Simulation summary

compound	symmetry	case	functional	remark	result	experiment
YCuTeS	Cm	-	HSE12	-	calculated bandgap 1.87 eV	-
Cu2SnCl6	R3	-	rVV10	-	bulk elastic modulus 21 GPa	-
Zr2Pt2GeSn	R3m	-	r2SCAN	-	average volume per atom 20.6 Å^3/atom	-
W2AlNi	Pmm2	-	PBEsol	-	average DOS within approximately ±0.2 eV of the Fermi level 0.900 states/eV per atom; average Fermi velocity 2.660 10⁵ m/s; free-carrier plasma energy averaged over all directions 4.230 eV; mean ρ0 × λ over crystal directions 9.489 10⁻¹⁶ Ω m²	-
SrPbHf2O6	Imm2	-	MACE-MPA-0 (machine-learned potential)	-	bulk elastic modulus 161 GPa	-
In3AlN3P	P3m1	-	r2SCAN+rVV10	-	average DOS within approximately ±0.2 eV of the Fermi level 0.087 states/eV per atom	-
CaPtCu2	R3m	-	HSE06	-	average volume per atom 19.4 Å^3/atom	-
3R-MoSSe	R3m	-	vdW-DF2	-	calculated bandgap 0.83 eV	MoSSe (P3m1): optical gap 1.78 eV (film, 1 layer, 0 K, photoluminescence of the neutral exciton)
Sc2ZnHfO6	R3	-	r2SCAN+D3(BJ)	-	average volume per atom 11.5 Å^3/atom	-
W5Ag	Cmmm	(001) biaxial strain, ε = +1%	HSE06	-	average volume per atom 16.3 Å^3/atom	-
MgCd2STe2	Cm	-	PBEsol	without LO-TO splitting	highest Γ-point phonon frequency 336 cm^-1	-
SrZnF5	C2/c	-	PBEsol	without LO-TO splitting	highest Γ-point phonon frequency 556 cm^-1	-